Crystal; Space group; System; Functional; Result; experiment
Sc8BiSb5; I-4; -; WC; density of states within about 0.4 eV of the Fermi level 0.985 states/eV per atom; -
monoclinic Ga9Pt2Ca3; C2/m; neutral Ga-site vacancy (VGa) (5-fold site), 28-atom cell, μi = μi(pure element); DFT-PBEsol; formation energy 1.32 eV; -
Pt(311) surface; -; film 4.7 angstroms in thickness; DFT (LDA); work function 6.14 eV; Pt (Fm-3m): work function 5.7 eV
monoclinic Tl2Te3; C2/c; -; MACE-MPA-0 (machine-learned potential); volume 35.5 Å³ per atom; Tl2Te3 (Cc): volume 32.91 Å³/atom (diffraction)